Hf₂ZrTiTe₈ (hafnium zirconium titanium telluride) (C2/m, No. 12) by r2SCAN+rVV10 -> average volume per atom 30 Å^3/atom
intermetallic MgY₂Zn₂Cd₂ (C2/m, No. 12) by GAM -> average volume per atom 23 Å^3/atom
SnGa₄Sb₂S (Fmm2, No. 42) by DFT-r2SCAN -> average volume per atom 27 Å^3/atom
intermetallic ScAgAl (P6̄2c, No. 190) by r2SCAN+D3(BJ)-ATM -> average volume per atom 18 Å^3/atom
Al₃Y₉S₂O (P3̄m1, No. 164) by DFT-HSE06 -> average volume per atom 25 Å^3/atom
Sc₄CNS₂ (P2/m, No. 10) by HISS -> average volume per atom 15 Å^3/atom
intermetallic Rh₃Co₂Ru₂Ti (Pmm2, No. 25) by DFT-PBEsol -> average volume per atom 13 Å^3/atom
HfSSe (C2/m, No. 12) by r2SCAN+D3(BJ) -> average volume per atom 24 Å^3/atom
intermetallic Fe₉PtPd₂ (P3̄m1, No. 164) by MACE-MPA-0 (machine-learned potential) -> average volume per atom 13 Å^3/atom
NiGeO₃ (R3̄, No. 148) by PET-OMat-S (machine-learned potential) -> average volume per atom 10 Å^3/atom
intermetallic Ta₂TiMo₅ (Fmmm, No. 69) by TM -> average volume per atom 16 Å^3/atom
wurtzite-stannite ZnAg₂SiS₄ by DFT-PBEsol -> average volume per atom 20 Å^3/atom
Ni₂LaSbN (Cmcm, No. 63) by DFT-HSE06 -> average volume per atom 16 Å^3/atom
NbSn₂Se₆ (niobium tin selenide) (C2/m, No. 12) by rVV10 -> average volume per atom 26 Å^3/atom
strontium iodide (Pbca, No. 61) by DFT-r2SCAN -> average volume per atom 43 Å^3/atom [experiment: volume = 41.45 Å³/atom (diffraction)]
calcite lutetium borate (R3̄c, No. 167) by SCAN+rVV10 -> average volume per atom 11 Å^3/atom [experiment: volume = 11.31 Å³/atom (diffraction)]
SrBa₂B₂O₆ (C2/m, No. 12) by N12 -> average volume per atom 14 Å^3/atom
PtPdV₆Si₄ (platinum palladium vanadium silicide) (Pm, No. 6) by DFT-r2SCAN -> average volume per atom 13 Å^3/atom
Sc4As3Se (Pm-3m) by DFT-r2SCAN -> average volume per atom 20 Å^3/atom
InGa3AsPSb2 (I212121) by DFT-r2SCAN -> average volume per atom 26 Å^3/atom
Zr2FePtSb2 (I-42d) by DFT-PBEsol -> average volume per atom 20 Å^3/atom
Ti5In2Bi (I4/mmm) by DFT-r2SCAN -> average volume per atom 19 Å^3/atom
InSe (Cmcm) by rev-vdW-DF2 -> average volume per atom 30 Å^3/atom
La4YSe5 (I4/mmm) by r2SCAN+rVV10 -> average volume per atom 27 Å^3/atom
intermetallic AgAl (P4/mmm, No. 123) by EAM (force field) -> average volume per atom 17 Å^3/atom [experiment: AgAl (R-3m): volume = 17.18 Å³/atom (diffraction)]
intermetallic FePd₈ (I4/mmm, No. 139) by MEAM (force field) -> average volume per atom 15 Å^3/atom
intermetallic Mg₅Pt₆In (Immm, No. 71) by DFT-r2SCAN -> average volume per atom 16 Å^3/atom
intermetallic La₂Ni₂Sn (P2/m, No. 10) by MACE-MPA-0 (machine-learned potential) -> average volume per atom 23 Å^3/atom
ZnNb₄C₂P (Amm2, No. 38) by DFT-r2SCAN -> average volume per atom 14 Å^3/atom
PH4I (P4/nmm) by rVV10 -> average volume per atom 15 Å^3/atom
Pb₁₂S₁₀TeSe (C2/m, No. 12) by PET-OMAD-S (machine-learned potential) -> average volume per atom 27 Å^3/atom
Zr3TaW8 (P3m1) by DFT-r2SCAN -> average volume per atom 18 Å^3/atom